Computed values

Calculations on Mo3WTe4Se4 (Pm) with rev-vdW-DF2 yield a volume of 23.2 Å3/atom.
Calculations on ScAgCuIn (F-43m) with HSE12 yield a volume of 17.9 Å3/atom.
With SevenNet-0 (machine-learned potential), we obtain for Cd4S2SeTe (I-4) a volume of 29.4 Å3/atom.
With SevenNet-0 (machine-learned potential), we obtain for WNiRh (Amm2, no. 38) (1:1 superlattice) a volume of 13.8 Å3/atom.
With GGA-PBEsol, we obtain for Ni2GaSnAl (P2/m, no. 10) (1:1 superlattice) a volume of 14.8 Å3/atom.
Calculations on ordered K0.5Na0.5InAs (Cm, no. 8) (1:1 superlattice) with HSE yield a volume of 29.4 Å3/atom.
With HSE, we obtain for ordered BaZn2Si1.5Ge0.5 (Amm2, no. 38) a volume of 20.9 Å3/atom.
With GGA-PBEsol, we obtain for TaTiCo6 (P4/nmm, no. 129) (2:2 superlattice) a volume of 11.5 Å3/atom.
Calculations on MgZr2In (P4/mmm, no. 123) with HSE yield a volume of 21.8 Å3/atom.
With SevenNet-0 (machine-learned potential), we obtain for ordered PbSe0.5S0.5 (P-3m1, no. 164) (3:3 superlattice) a volume of 28.6 Å3/atom.
With SevenNet-0 (machine-learned potential), we obtain for Sc4RuCuAgGa (R-3m) (2 + 2 superlattice) a volume of 18.3 Å3/atom.
With LDA, we obtain for rock-salt CdTe (Fm-3m) a volume of 26.3 Å3/atom. Measurements on CdTe (F-43m) find a volume of 34.01 Å³/atom (diffraction).